formula, space group, system, experiment, functional, remark, result
KCrSeTe, R3m, "(11-20) surface, 7.9 Å film", -, HISS, -, theoretical band gap 0.96 eV
Hf3Mn2Fe intermetallic, No. 123, -, -, DFT-PBEsol, -, volume per atom 15.1 Å³ per atom
cinnabar (HgS), No. 154, "chromium at the mercury position, 1/12 substitution", -, DFT-HSE06, doubtful: it includes the strain energy of another functional's geometry, ΔE_sub -0.86 eV
Ta5WMo6 intermetallic, No. 71, "(001)-oriented surface, slab thickness = 13.5 Å", -, DFT-r2SCAN, -, nearest-neighbor distance averaged over all atoms 2.730 angstrom; film thickness measured between the outermost atomic centers 11.23 angstrom; shortest interatomic distance 2.698 angstrom
manganese platinum sulfide Mn3PtS8, No. 166, "neutral sulfur-site vacancy (next to 2 Mn and 1 Pt), 24 atoms per supercell", -, DFT (LDA), "doubtful: the moment doesn't fit the electron count, so bands are partly filled on this k-mesh", net μ_spin per cell 17.65 Bohr magnetons; max. atomic spin moment ms 3.128 Bohr magnetons
TiVW, P4/nmm, "(100) surface, 6.2 Å film", -, PET-OMAD-S (machine-learned potential), -, E_surf 2.71 J m-2
(0001) Ta surface, No. 194, slab thickness = 13.7 Å, Ta (Im-3m): work function = 4.12 eV (thermionic cathode material), DFT-r2SCAN, -, WF 3.24 eV
titanium indium nitride Ti2InN, No. 166, "(11-20)-oriented surface, slab thickness = 9.2 Å", -, DFT-r2SCAN, -, nearest-neighbor distance averaged over all atoms 2.251 angstrom; film thickness measured between the outermost atomic centers 8.118 angstrom; shortest interatomic distance 1.950 angstrom
As8Te3, No. 12, "neutral arsenic-site vacancy (site 4 of 4), 33 atoms per supercell", -, r²SCAN+D3(BJ), "doubtful: the average over energy may be far from the value at the Fermi level itself, and can even change the other way", electronic density of states near the Fermi level (within about 0.4 eV) 0.268 states/eV per atom
Na2TiTeO6, R3, -, -, RPA@r²SCAN, -, E_form -2.12 eV/atom
W4VCN4, No. 156, "neutral nitrogen on the carbon site, 40 atoms per supercell", -, DFT-HSE06, "doubtful: the cells may differ in a second way, such as a distortion that only some of them made, so their differences needn't come from the stated change", electronic density of states near the Fermi level (within about 0.4 eV) 0.309 states/eV per atom
CoPtNi2 intermetallic, No. 139, "(100)-oriented surface, slab thickness = 5.4 Å", -, DFT-PBEsol, doubtful, electronic density of states near the Fermi level (within about 0.2 eV) 1.464 states/eV per atom
cesium oxide CsO, No. 64, -, CsO (Immm): volume = 26.11 Å³/atom (diffraction), DFT-HSE06, -, volume per atom 26.5 Å³ per atom
Al3B5N5P3, No. 8, -, -, HSE06+D3(BJ), -, theoretical minimum vertical band gap 2.892 eV; harmonic mean of the directional hole effective masses 0.468 mₑ
TiSi2C3, P3m1, "(11-20) surface, 4.7 Å film", -, DFT-HSE06, -, valence band maximum below the vacuum level 4.85 eV
CaYAgCu intermetallic, No. 216, "neutral silver on the calcium site, 32 atoms per supercell", -, r²SCAN+SOC, -, electronic density of states near the Fermi level (within about 0.4 eV) 0.680 states/eV per atom